First-principles data

We ran HSE06@PBE on trigonal Sn₃SSe₅ (space group P3m1) and found that its theoretical band gap is 1.09 eV. When Sn3SSe5 (alloy, P-3m1) is measured, the optical gap is 1.41 eV (300 K, piezoreflectance). We ran r²SCAN+D4 on CdMg3S2Se2 (space group Cmm2) (+0.75% biaxial strain in the (001) plane) and found that its theoretical band gap is 2.79 eV. When orthorhombic ordered NbW₀.₅Mo₀.₅ (space group Pmm2) (4 GPa) is calculated with PBE, the theoretical band gap is 0.00 eV. We ran HSE06 on tetragonal ordered PbSnSe₁.₅S₀.₅ (space group I4/mmm) (1 GPa) and found that its theoretical band gap is 0.00 eV. We ran PBE+D3(BJ) on 2H-WSe2 (space group P63/mmc) and found that its theoretical band gap is 0.87 eV. As measured, it has a band gap of 1.25 eV (an indirect gap, at an unstated temperature). We ran PBE on Sn2GeSiO8 (space group Imm2) (-2.4% biaxial strain in the (001) plane) and found that its theoretical band gap is 1.54 eV. When rhombohedral ordered AlP₀.₅Sb₀.₅ (space group R3m) (6 GPa) is calculated with r²SCAN+SOC, the theoretical band gap is 0.36 eV. We ran r2SCAN on monoclinic ordered Ge₀.₅Si₀.₅O₂ (space group C2) (using the SnSiO₄ cell parameters) and found that its theoretical band gap is 4.81 eV. When orthorhombic lead zirconate (PbZrO₃) (space group Amm2) (ε_[010] = +0.75%, uniaxial) is calculated with HSE06@PBE, the theoretical band gap is 3.64 eV. We ran PBEsol on AuScO2 (space group P63/mmc) (+3% biaxial strain in the (0001) plane, other dimensions held) and found that its theoretical band gap is 2.00 eV. When GaAl7N8 (space group P3m1) (at 4.5 GPa) is calculated with PBE, the theoretical band gap is 3.53 eV. When orthorhombic SrZrGa₂Pb₂ (space group Amm2) is calculated with PBE, the theoretical band gap is 0.00 eV.